α-sodium azide / r2SCAN / atomic volume: 13.8 Å^3/atom
tetragonal ordered MgTe0.5Se0.5 (#123), superlattice, 1/1 stacking / PET-OMAD-S+D3(BJ) (machine-learned potential) / bulk elastic modulus: 61 GPa
monoclinic lutetium titanate (#12), [001] axis strained uniaxially by +3% / HSE06 / atomic volume: 14.4 Å^3/atom
ZrIrCu (Cmcm) / HSE06 / D(E) averaged from about 0.2 eV below to about 0.2 eV above EF: 0.466 states/eV per atom
tetragonal Ti2Au (#139) / EAM (force field) (remark: doubtful: it relaxed to a cell whose proportions differ from the given one's by over 8%; without LO-TO splitting) / highest phonon wavenumber at q = 0 (without LO–TO splitting): 232 cm-1
Cs2RbBi3Te2SSe3 (P1) / HSE06 (remark: doubtful: it includes the strain energy of another functional's geometry) / mixing energy relative to Cs3Bi3Te2SSe3 and Rb3Bi3Te2SSe3 in the Cm structure: 2.082 meV/atom
Cu2ZnGeSe4 (I-4) / HSE06 / theoretical smallest valence-to-conduction band gap at the same k-point: 1.049 eV [experiment: band gap = 1.38 eV (powder, diffuse reflectance)]
tetragonal CaCu5Si (#123) / optB88-vdW (remark: doubtful: it includes the strain energy of another functional's geometry) / E_form: 0.11 eV atom⁻¹
tetragonal MgCd3Zr4Zn4 (#107) / HSEsol / atomic volume: 19.0 Å^3/atom
orthorhombic Co2Sn3Pb (#42), at 6 gigapascals / r2SCAN / D(E) averaged from about 0.2 eV below to about 0.2 eV above EF: 0.450 states/eV per atom
monoclinic PbCdSn2Se4 (#10), (001) in-plane biaxial strain of +0.8% / LDA (remark: without LO-TO splitting) / highest phonon wavenumber at q = 0 (without LO–TO splitting): 153 cm-1
monoclinic ZnSn2 (#12) / r2SCAN+D3(BJ)-ATM / atomic volume: 23.1 Å^3/atom
cubic TaFeIrZn (#216) / r2SCAN / D(E) averaged from about 0.2 eV below to about 0.2 eV above EF: 0.136 states/eV per atom
Sc2CoIn (P4/mmm), -1% biaxial strain in the (100) plane / WC / D(E) averaged from about 0.2 eV below to about 0.2 eV above EF: 0.484 states/eV per atom / mean Fermi velocity ⟨vF⟩: 4.242 10⁵ m/s / spin polarisation in the vicinity of the Fermi level: 15.59 % / maximum spin magnetic moment on a single atom: 0.934 μB
rock-salt zinc oxide (#225) / PET-OMAD-S (machine-learned potential) / atomic volume: 9.7 Å^3/atom [experiment: ZnO (P63mc): volume = 11.90 Å³/atom (293 K, diffraction)]
CdHg3Zn2Se6 (P3m1) / Stillinger-Weber (force field) / lowest zone-center optical phonon frequency (negative if imaginary): 23.01 cm-1